Simulation summary

Task: estimate the r2SCAN+SOC result for BaCaAg4Sn4 [Cmmm].
Answer: DOS near EF (about ±0.4 eV) 0.349 states/eV per atom

Q: What does r²SCAN give for M-type yttrium tantalate (remark: without LO-TO splitting)?
A: The highest optical phonon frequency at Γ is 820 cm-1.
When it is measured, the highest zone-centre phonon is 825 cm⁻¹ (powder, Raman at room temperature).

Task: estimate the MACE-MPA-0 (machine-learned potential) result for tetragonal AgK2OBr [#123].
Answer: C44 10.64 GPa, isotropic Poisson ratio (VRH) 0.253, longitudinal acoustic velocity (polycrystalline average) 3.521 km s⁻¹, aggregate shear-wave velocity VS 2.026 km s⁻¹ and θD from the mean sound velocity 224.3 K

Task: estimate the HSE06 result for tetragonal Ru3Ti2Nb [#123] (cell parameters taken from ZrTi2Ru3) (remark: without LO-TO splitting).
Answer: highest optical phonon frequency at Γ 332 cm-1

Task: estimate the r²SCAN result for Bi4As2Se3O [Cm].
Answer: volumetric mass density 7.466 g cm⁻³, avg. NN distance rNN 2.517 Å, lattice constant a 11.18 Å, b-axis length 4.071 Å, unit-cell parameter c 13.30 Å and lattice angle β of the conventional cell 114.5 degrees

Q: What does vdW-DF2 give for monoclinic PbMg2GeP2As2 [#5]?
A: The K0 is 43 GPa.

Task: estimate the PBEsol result for rhombohedral NaIF6 [#148].
Answer: E_form -1.90 eV per atom

Q: What does LDA give for hexagonal cadmium selenide (under biaxial strain of -1% in the (10-10) plane)?
A: The strain energy is 1.288 meV/atom and the mean in-plane normal stress in the tension-positive convention is -0.748 GPa.

Q: What does MACE-MPA-0 (machine-learned potential) give for monoclinic Sc2Li2STe3 [#5]?
A: The G_VRH is 7.26 GPa, the E_Hill is 19.55 GPa, the isotropic Poisson ratio (VRH) is 0.345, the longitudinal acoustic velocity (polycrystalline average) is 2.992 km s⁻¹, the aggregate shear-wave velocity VS is 1.454 km s⁻¹ and the θD from the mean sound velocity is 154.3 K.

Task: estimate the HSE06 result for trigonal PdKCsC2 [#156].
Answer: calculated VBM–CBM gap 2.51 eV

Task: estimate the PET-OMAD-S (machine-learned potential) result for tetragonal BiZn4CsAs2 [#123] (at a pressure of 1.5 GPa) (remark: without LO-TO splitting).
Answer: highest optical phonon frequency at Γ 228 cm-1

Q: What does PET-OMAD-S+D3(BJ) (machine-learned potential) give for Ba6SSe3Te2 [C2/m]?
A: The G_VRH is 21.45 GPa, the E_Hill is 54.62 GPa, the isotropic Poisson ratio (VRH) is 0.273, the longitudinal acoustic velocity (polycrystalline average) is 3.610 km s⁻¹, the aggregate shear-wave velocity VS is 2.017 km s⁻¹ and the θD from the mean sound velocity is 203.6 K.

Q: What does r²SCAN give for rhombohedral AlZn [#166]?
A: The lattice constant a is 2.785 Å, the unit-cell parameter c is 27.23 Å, the volumetric mass density is 5.033 g cm⁻³ and the avg. NN distance rNN is 2.752 Å.

Task: estimate the PET-MAD-S 1.6+D3(BJ) (machine-learned potential) result for Fr3ScF6 [I4/m] (remark: without LO-TO splitting).
Answer: highest optical phonon frequency at Γ 460 cm-1

Task: estimate the LDA result for cubic TaTlF6 [#225].
Answer: εs 5.6

Task: estimate the r²SCAN result for BaMgSiSn2 [I-4m2] (on the lattice of BaMgGaSn2).
Answer: lowest q = 0 optical phonon frequency ν_opt (minus sign if imaginary) 47.35 cm-1

Q: What does r²SCAN give for cubic Mg4SSe3 [#221] (uniaxial strain ε = +0.8% along [110])?
A: The lowest q = 0 optical phonon frequency ν_opt (minus sign if imaginary) is 76.57 cm-1.

Task: estimate the PET-OMat-S (machine-learned potential) result for trigonal Hg6S5Te [#156].
Answer: G_VRH 14.84 GPa, E_Hill 40.10 GPa, C11 63.75 GPa, C12 36.11 GPa, C13 31.81 GPa and C33 77.95 GPa

Q: What does PBEsol give for cubic AlSc2Mg [#225]?
A: The DOS near EF (about ±0.2 eV) is 0.641 states/eV per atom, the avg. Fermi velocity vF is 3.256 10⁵ m/s, the directionally averaged bare plasma frequency is 3.118 eV and the ρ0λ averaged over transport directions is 17.88 10⁻¹⁶ Ω m².

Task: estimate the r²SCAN result for A15 triniobium tin [#223] (uniaxial strain ε = -2% along [111]).
Answer: lattice constant a 5.302 Å, volumetric mass density 8.858 g cm⁻³, avg. NN distance rNN 2.729 Å, shortest bond length from Nb to its first coordination sphere 2.653 Å, longest Nb bond length in the first coordination shell 3.354 Å and mean lateral strain ε_lat 0.940 %
Measurements on unstrained Nb3Sn (Cr3Si type, Pm-3n) find a = 5.289 Å (75 at.% Nb). Measurements on unstrained Nb3Sn (Pm-3n) find a density of 8.92 g/cm³.

Task: estimate the PBEsol+DMFT result for tetragonal Co4CuFeSc2C2 [#139].
Answer: calculated VBM–CBM gap 0.00 eV

Q: What does r²SCAN give for FeCo4Mn [P6/mmm] (remark: doubtful)?
A: The total magnetic moment per atom is 0.98 Bohr magnetons per atom.

Task: estimate the OFR2 result for trigonal Zn2SSe [#156] (under biaxial strain of -0.5% in the (0001) plane).
Answer: strain energy 0.867 meV/atom and mean in-plane normal stress in the tension-positive convention -0.764 GPa

Q: What does vdW-DF3-opt1 give for SnGe [P3m1]?
A: The calculated VBM–CBM gap is 0.00 eV.